Calculated properties

compound  space group  case  method  remark  result  expt.
ZrMoSi4  P2  -  GGA-PBEsol  -  density of states within about 0.4 eV of the Fermi energy 0.316 states/eV per atom  -
IrCo  R-3m  -1.6% biaxial strain in the (0001) plane  WC  -  density of states within about 0.4 eV of the Fermi energy 1.262 states/eV per atom; maximum site-projected spin moment 1.379 μB  -
SnGeSe4  P2_1/c  +0.8% uniaxial strain along [010]  DFT-LDA  doubtful  density of states within about 0.4 eV of the Fermi energy 0.261 states/eV per atom  -
carrollite (CuCo2S4)  -  +1.6% biaxial strain in the (001) plane, other dimensions held  GGA-PBE  -  density of states within about 0.4 eV of the Fermi energy 0.509 states/eV per atom; mean in-plane normal stress in the tension-positive convention 3.856 GPa  -
fct PtFe  -  -4.5% biaxial strain in the (110) plane, other dimensions held  GGA-PBEsol  not the ground state  density of states within about 0.4 eV of the Fermi energy 1.054 states/eV per atom; maximum site-projected spin moment 2.553 μB; elastic strain energy 99.14 meV/atom; mean in-plane normal stress in the tension-positive convention -29.74 GPa  PtFe (P4/mmm): ordered moment 2.8 μB (for Fe, by neutron diffraction, on a bulk sample)
RhNiCuAl3  Cmcm  -  GGA-PBEsol  -  density of states within about 0.4 eV of the Fermi energy 0.384 states/eV per atom  -
Pt3NiSi4  Cmc21  -  LAK  -  density of states within about 0.4 eV of the Fermi energy 0.237 states/eV per atom  -
Nb5Ge3  I4/mcm  +2% biaxial strain in the (001) plane, other dimensions held  r²SCAN  -  density of states within about 0.4 eV of the Fermi energy 0.419 states/eV per atom; elastic strain energy 18.07 meV/atom; mean in-plane normal stress in the tension-positive convention 8.433 GPa  -
Zr3Nb2O10  C2/m  -2.4% uniaxial strain along [100], other dimensions held  GGA-PBEsol  doubtful: the average over energy may be far from the value at the Fermi level itself, and can even change the other way  density of states within about 0.4 eV of the Fermi energy 0.477 states/eV per atom  -
Zr5AuSn3  P6_3/mcm  -  optB88-vdW  -  density of states within about 0.4 eV of the Fermi energy 0.785 states/eV per atom  -
TiMo2NbS8  P3m1  -2% uniaxial strain along [1-100]  DFT-LDA  -  density of states within about 0.4 eV of the Fermi energy 0.300 states/eV per atom  -
AuAg2Cu2In7  P2  -  r²SCAN  -  density of states within about 0.4 eV of the Fermi energy 0.348 states/eV per atom  -
Hf6AlSiC4  P-6m2  -  AM05  -  density of states within about 0.4 eV of the Fermi energy 0.259 states/eV per atom  -
MgTi4O8  R-3m  -0.8% biaxial strain in the (0001) plane  r²SCAN  -  density of states within about 0.4 eV of the Fermi energy 0.333 states/eV per atom; elastic strain energy 1.779 meV/atom; mean in-plane normal stress in the tension-positive convention -2.847 GPa  -
CoNi7Si3Ge  Pm  +1.2% uniaxial strain along [001]  RPBE  -  density of states within about 0.4 eV of the Fermi energy 0.451 states/eV per atom  -
PtBiSb  R3  -0.5% biaxial strain in the (0001) plane  LAK  -  density of states within about 0.4 eV of the Fermi energy 0.210 states/eV per atom  -
VPt3Se8  P-3m1  -  LAK  -  density of states within about 0.4 eV of the Fermi energy 0.347 states/eV per atom; spin polarization near the Fermi level 43.51 %; maximum site-projected spin moment 1.858 μB  -
La2Ni8GaCu  P-6m2  -  DFT-LDA  doubtful  density of states within about 0.4 eV of the Fermi energy 0.755 states/eV per atom  -
TaVO4  P-42_1m  -  GGA-PBEsol  -  density of states within about 0.4 eV of the Fermi energy 0.340 states/eV per atom; spin polarization near the Fermi level 92.81 %  -
TiNiSi4  P2/c  at 5 GPa  GGA-PBEsol  -  density of states within about 0.4 eV of the Fermi energy 0.344 states/eV per atom  -
HfMoSi  Pnma  -  GGA-PBEsol  -  density of states within about 0.4 eV of the Fermi energy 0.434 states/eV per atom  -
WTa3O8  Pmmm  +1.6% uniaxial strain along [100]  LAK  -  density of states within about 0.4 eV of the Fermi energy 0.425 states/eV per atom  -
AuCuSn2  P-3m1  +3% biaxial strain in the (0001) plane, other dimensions held  GGA-PBEsol  -  density of states within about 0.4 eV of the Fermi energy 0.354 states/eV per atom; elastic strain energy 20.45 meV/atom; mean in-plane normal stress in the tension-positive convention 5.246 GPa  -
Nb3AlC2  P6_3/mmc  +2% biaxial strain in the (0001) plane, other dimensions held  r²SCAN  -  density of states within about 0.4 eV of the Fermi energy 0.324 states/eV per atom; elastic strain energy 16.41 meV/atom; mean in-plane normal stress in the tension-positive convention 9.372 GPa  -
PtSSe  P3m1  -  rSCAN  -  density of states within about 0.4 eV of the Fermi energy 0.176 states/eV per atom  -
TaNbC2  Pmm2  -  DFT-LDA  -  density of states within about 0.4 eV of the Fermi energy 0.761 states/eV per atom  -
WGe2SiO8  Cmm2  -  GGA-PBEsol  -  density of states within about 0.4 eV of the Fermi energy 0.237 states/eV per atom  -
Ta4WMoC6  P3m1  -  GGA-PBE  -  density of states within about 0.4 eV of the Fermi energy 0.397 states/eV per atom  -
HfSn3S4O4  Cmmm  -  GGA-PBE  -  density of states within about 0.4 eV of the Fermi energy 0.128 states/eV per atom  -
GeOSe  P213  on the lattice of ZrOSe  GGA-PBE  doubtful  density of states within about 0.4 eV of the Fermi energy 0.224 states/eV per atom  -
WSiC2  Cm  -0.5% uniaxial strain along [100]  r²SCAN  doubtful: the average over energy may be far from the value at the Fermi level itself, and can even change the other way  density of states within about 0.4 eV of the Fermi energy 0.323 states/eV per atom  -
CoNi3Si2  P21/m  +1.2% biaxial strain in the (001) plane  DFT-LDA  -  density of states within about 0.4 eV of the Fermi energy 0.502 states/eV per atom; elastic strain energy 3.367 meV/atom; mean in-plane normal stress in the tension-positive convention 4.202 GPa  -